When a neutral O vacancy (2-fold site) in HfGeSi2O8 (C2) (24-atom cell) is calculated with HSE06@PBE (remark: doubtful), the theoretical widest gap near the Fermi level is 2.012 eV.
When a sheet of VSSe is calculated with GGA-PBE, the lattice constant a is 3.283 Å, the mean distance to the nearest neighbour is 2.405 Å, the height between the outermost atoms is 3.038 Å and the mean distance from V to its 6 nearest neighbours is 2.431 Å.
We ran PET-OMat-S+D3(BJ) (machine-learned potential) on a 2D slab of InGaSe2 (P3m1) (2-layer slab) and found that its cleavage energy is 0.32 J/m².
We ran GGA-PBE on MgSiO3 (C2/m) and found that its mean electron effective mass is 0.38 electron masses.
When a (100) slab of HfNi2Si2 (I4/mmm) (slab thickness = 7.4 Å) is calculated with GGA-PBEsol, the surface energy is 2.51 J/m².
We ran PBE0@PBE on the (11-20) surface of CdZnSSe (R3m) (6.1 Å film) and found that its ionization potential is 6.84 eV.
We ran rev-vdW-DF2 on a 2D slab of WMoSeTe3 (Pm) (2-layer slab) and found that its theoretical band gap is 0.88 eV.
We ran revPBE on a (100) slab of PtNiSi2 (Pmn21) (slab thickness = 7.0 Å) (remark: doubtful: it includes the strain energy of another functional's geometry) and found that its surface energy is 1.62 J/m².
When CdCl2 (R-3m) is measured, the band gap is 6.4 eV (single crystal, near-normal-incidence reflectance). We ran DFT-LDA on CdCl2 (P-3m1) and found that its theoretical band gap is 3.20 eV.
We ran PET-OMAD-S (machine-learned potential) on a neutral Zr vacancy (site 2 of 2) in HfZr3C4 (P4/mmm) (pure-element reservoirs, 32-atom supercell) and found that its formation energy is 9.42 eV.
We ran r²SCAN on a (010) slab of NbWMo (Fmm2) (slab thickness = 11.3 Å) and found that its work function is 4.60 eV.
When a neutral Ga interstitial in GaAlN2 (P3m1) (36-atom cell, from the pure elements) is calculated with PET-OMat-S (machine-learned potential), the formation energy is 8.40 eV.
When a 2D slab of BiSbTe3 (P21/m) (1-layer-thick film) is calculated with HSE06@PBE, the theoretical band gap is 1.24 eV.
When a sheet of CdZnP2S6 (C2) (2 layers) is calculated with SevenNet-0+D3(BJ) (machine-learned potential), the cleavage energy is 0.30 J/m².
When P substituting for Se (6-fold site) in a sheet of Bi2Sb2As2Se2Te7 (1 out of 4) is calculated with PET-OMat-S (machine-learned potential), the substitution energy is 1.18 eV.
We ran HSE06@PBE on a (110) slab of chalcopyrite MgSiN2 (slab thickness = 6.5 Å) and found that its ionization potential is 6.15 eV.
We ran GGA-PBE on Sn substituting for Bi in a sheet of BiSbSTe2 (1 out of 4) and found that its work function is 4.86 eV.
We ran GGA-PBE on vanadium substituting for Ti in BaSrTi2O6 (I4mm) (1 out of 6) (remark: doubtful: it includes the strain energy of another functional's geometry) and found that its substitution energy is 2.42 eV.
We ran PET-OMat-S (machine-learned potential) on TiW4 (C2/m) (remark: without LO-TO splitting) and found that its highest zone-center phonon frequency is 269 cm⁻¹.
When neutral antisite Si on the Ge sublattice (next to 1 Pb and 3 Si) in PbSiGe2 (P3m1) (cell size N_atoms = 32) is calculated with r²SCAN, the mean outward shift of the defect site's first shell of neighbours is -0.038 Å and the largest shift of a host atom is 0.045 Å.
When a (11-20) slab of AgIn (P-6m2) (slab thickness = 11.1 Å) is calculated with vdW-DF-cx, the work function is 3.89 eV.
When the (100) surface of Ga3AsSb2 (Imm2) (8.4 Å film) is calculated with GGA-PBEsol, the ionization potential is 4.71 eV.
Measurements on Ti (P63/mmc) find a mean surface energy of 1.7 J/m². When a (11-20) slab of alpha-Ti (slab thickness = 8.8 Å) is calculated with GGA-PBE, the surface energy is 1.88 J/m².
We ran MACE-MPA-0+D3(BJ) (machine-learned potential) on a neutral O vacancy (4-fold site) in pyrochlore In2Ge2O7 (pure-element reservoirs, 44-atom supercell) and found that its formation energy is 4.82 eV.
In the lab, In2O3 (R-3c) shows a volume of 12.61 Å³/atom (diffraction). We ran MACE-MPA-0+D3(BJ) (machine-learned potential) on corundum-type In2O3 (R-3c) and found that its volume is 13.0 Å³ per atom.
When a (100) slab of Ga4AlP4As (Imm2) (slab thickness = 3.9 Å) is calculated with MS2 (remark: doubtful: it includes the strain energy of another functional's geometry), the surface energy is 0.69 J/m².
When the (010) surface of NaAgH2F4 (C2/m) (5.3 Å film) is calculated with HSEsol, the ionization potential is 7.17 eV.
When MoReS4 (Pmmn) is calculated with PBE+D3(BJ), the formation energy is -0.71 eV per atom.
When P substituting for Se (4-fold site) in Ti3Se4 (P63/m) (1 out of 16) is calculated with GGA-PBEsol, the substitution energy is 0.89 eV.
When the (110) surface of ScCoTe (F-43m) (8.6 Å film) is calculated with GGA-PBE, the ionization potential is 3.53 eV.
When N substituting for O (2-fold site) in TiO2 (Pnma) (12.5% N doping) is calculated with GGA-PBEsol, the net spin moment of the cell is 1 μB.
When In substituting for Ge (site 6 of 7) in SiGe7 (P3m1) (1 out of 63) is calculated with GGA-PBEsol, the lattice constant a is 3.989 Å, the lattice constant c is 13.07 Å, the mean distance from the doped site to its 4 nearest neighbours is 2.542 Å and the change in volume per atom is 0.595 %.